Computed values

| formula | symmetry | system | observed | functional | remark | result |
|---|---|---|---|---|---|---|
| Ga2SeS | - | 2D form | - | GGA-PBE | - | theoretical band gap 2.02 eV |
| MgCdZnTe3 | P3m1 | -0.5% biaxial strain in the (0001) plane | - | SevenNet-l3i5 (machine-learned potential) | - | E_strained − E_unstrained 0.370 meV per atom; mean biaxial stress (tension positive) -0.353 GPa |
| Fe | Fm-3m | +0.8% biaxial strain in the (001) plane | unstrained Fe (Im-3m): volume = 11.70 Å³/atom (8 K, diffraction) | EAM (force field) | - | atomic volume 11.8 Å³/atom |
| TiSi2O6 | C222 | -2.25% biaxial strain in the (100) plane | - | optB88-vdW | - | theoretical direct gap Eg,dir 4.269 eV |
| Ti3CN2 | Immm | - | - | PET-OMat-S (machine-learned potential) | - | atomic volume 9.8 Å³/atom |
| Hf3GeO8 | P-4m2 | - | - | HSE06@PBE | - | theoretical band gap 2.55 eV |
| SnSi3O8 | P3m1 | - | - | r²SCAN | - | theoretical direct gap Eg,dir 3.673 eV |
| Sc2AgSnN4 | P-6m2 | - | - | vdW-DF-C09 | doubtful: it includes the strain energy of another functional's geometry | ΔEf -0.84 eV atom⁻¹ |
| GaSb | Fm-3m | - | - | GGA-PBEsol | - | electronic DOS in a window of about ±0.2 eV centered on the Fermi energy 0.554 states/eV per atom; mean Fermi velocity ⟨vF⟩ 11.68 10⁵ m/s; ΔE relative to Pm-3m -83.52 meV per atom |
| Sn2GeSiO8 | P2/m | - | - | GGA-PBE | doubtful: it includes the strain energy of another functional's geometry | ΔEf -1.75 eV atom⁻¹ |
| InScAl4N6 | Cm | - | - | MACE-MPA-0 (machine-learned potential) | - | atomic volume 12.1 Å³/atom |
| VSn2 | Fddd | +0.8% uniaxial strain along [010] | - | PET-OMAD-S (machine-learned potential) | - | E_strained − E_unstrained 0.500 meV per atom; longitudinal stress in uniaxial tension (+) or compression (−) 1.038 GPa |